Compound  Symmetry  Case  Method  Remark  Result  observed
K2PbO3  Cmcm  -  MACE-MPA-0 (machine-learned potential)  -  frequency of the lowest Γ-point optical mode (negative values denote imaginary frequencies) -97.80 cm^-1  -
WSi3O8  C2  -  WC  doubtful: it includes the strain energy of another functional's geometry  formation energy per atom -2.39 eV/atom  -
N₅Nb₃Ti₂  P-6m2  biaxially strained by -0.8% in the (0001) plane  DFT-LDA  -  a 2.874 Å; unit-cell parameter c 13.86 Å; density 7.447 g cm⁻³; mean nearest-neighbour distance 2.153 Å; d_min(Ti–first shell) 2.118 Å; longest Ti–X distance (X = first-shell neighbor) 2.149 Å  -
Te₅Zr  -  two-dimensional structure, strained +1.6% along both in-plane axes  r²SCAN  -  mean nearest-neighbour distance 2.895 Å; vertical height h between the lowest and highest atoms 5.406 Å; d_min(Zr–first shell) 2.989 Å; longest Zr–X distance (X = first-shell neighbor) 3.027 Å  -
Co₄CrFeGe₂  R-3m  biaxially strained by +2% in the (0001) plane  GGA-PBEsol  -  ε_⊥ (normal to the (0001) plane) -1.109 %  -
MoS₃SeW  P3m1  -  PBE+D3(BJ)  -  a 3.181 Å; unit-cell parameter c 12.27 Å; density 7.025 g cm⁻³; mean nearest-neighbour distance 2.425 Å; d_min(W–first shell) 2.413 Å; longest W–X distance (X = first-shell neighbor) 2.414 Å  -
Bi₂Ge₂Te₅  Cm  -  GGA-PBE  -  formation energy per atom -0.11 eV/atom  Bi2Ge2Te5 (P-3m1): formation enthalpy -210 kJ/mol (powder, 298 K, EMF of concentration cells)
AsGa₆Sb₅  Cm  -  DFT-LDA  -  calculated VBM–CBM gap 0.00 eV  -
Ba₂STe  R-3m  -  GW (G₀W₀@PBE)  -  calculated VBM–CBM gap 2.73 eV  -
HfN₂Sc  P4/nmm  -  r²SCAN  -  density of electronic states g(E) within roughly 0.2 eV on either side of the Fermi level 0.219 states/eV per atom  -
Ca₂LaN₄Ta  I-4m2  -  r²SCAN  doubtful  density of electronic states g(E) within roughly 0.2 eV on either side of the Fermi level 0.021 states/eV per atom  -
ReSSe  R3m  -  optB88-vdW  -  density of electronic states g(E) within roughly 0.2 eV on either side of the Fermi level 0.961 states/eV per atom; average Fermi velocity 2.442 10⁵ m/s; Voigt–Reuss–Hill shear modulus 17.13 GPa; Hill Young's modulus E_H 45.54 GPa; c11 89.32 GPa; c12 13.88 GPa  -
CuO₇Zn₆  Imm2  -  DFT-LDA  -  calculated VBM–CBM gap 0.00 eV  -
C₂GeRe₆Si  P4/mmm  -  GGA-PBE  -  density of electronic states g(E) within roughly 0.2 eV on either side of the Fermi level 0.961 states/eV per atom  -
IrNi₆PtSi₈  Pm  -  MACE-MPA-0 (machine-learned potential)  without LO-TO splitting  top zone-centre optical mode 395 cm^-1  -
In₆Te₇  P2₁/m  -  PBEsol0  doubtful: the step to a band edge, which was taken from another method's bands, may not hold here  calculated VBM–CBM gap 0.70 eV  -
HfSSe  -  sheet  DFT-LDA  -  ionization energy 5.87 eV  -
MnRhIn2  Fm-3m  at 3 GPa  GGA-PBE  -  net spin moment 0.94 μB/atom  -
Mg₆S₄SeTe  P3  biaxially strained by -3.6% in the (0001) plane  GGA-PBEsol  -  ε_⊥ (normal to the (0001) plane) 3.602 %  -
O₃W  P4/nmm  -  PET-OMat-S (machine-learned potential)  doubtful  atomic volume 14.3 Å³ per atom  volume 13.83 Å³/atom (diffraction)
ScTaO4  Cmmm  -  r²SCAN  -  hole effective mass (harmonic mean over directions) 2.076 mₑ  -
HfNbO₄  R-3m  -  LAK  -  density of electronic states g(E) within roughly 0.2 eV on either side of the Fermi level 0.986 states/eV per atom  -
C₄TiZr₃  Pm-3m  -  r²SCAN  -  formation energy per atom -1.00 eV/atom  -
Cu3Au-type CdPt₃  -  -  SCAN  -  density of electronic states g(E) within roughly 0.2 eV on either side of the Fermi level 0.918 states/eV per atom  -
As₂CaPd₂  I4/mmm  biaxially strained by -3% in the (001) plane  DFT-LDA  -  density of electronic states g(E) within roughly 0.2 eV on either side of the Fermi level 0.439 states/eV per atom  -
AuGaTe₂  P3m1  -  DFT-LDA  -  density of electronic states g(E) within roughly 0.2 eV on either side of the Fermi level 0.341 states/eV per atom; average Fermi velocity 3.567 10⁵ m/s  -
BaF₄Sr  P4/mmm  +2% (100) biaxial strain, out-of-plane dimension fixed  GGA-PBEsol  -  calculated minimum direct energy gap 6.285 eV  -
SrBiO2I  Cmcm  -  r2SCAN+D4  -  low-frequency dielectric constant 12.4  -
AlGaIn₆S₈  Amm2  biaxially strained by -2.4% in the (010) plane  HSE06@PBE  -  calculated minimum direct energy gap 1.421 eV  -
Cd₂MgTe₄Zn  Cm  biaxially strained by +1% in the (001) plane  GGA-PBE  -  a 15.35 Å; lattice constant b 4.626 Å; unit-cell parameter c 7.896 Å; density 4.969 g cm⁻³; mean nearest-neighbour distance 2.774 Å; d_min(Cd–first shell) 2.847 Å  -
AlN₅Sc₂Y₂  I4mm  -  PET-OMat-S (machine-learned potential)  -  formation energy per atom -1.59 eV/atom  -
FeMnNiPd  P4mm  -  SevenNet-0 (machine-learned potential)  -  c44 51.87 GPa; isotropic Poisson ratio (VRH) 0.279; v_L (polycrystal) 4.212 km/s; isotropic aggregate V_S 2.334 km/s; Debye temperature from elastic wave velocities 328.8 K  -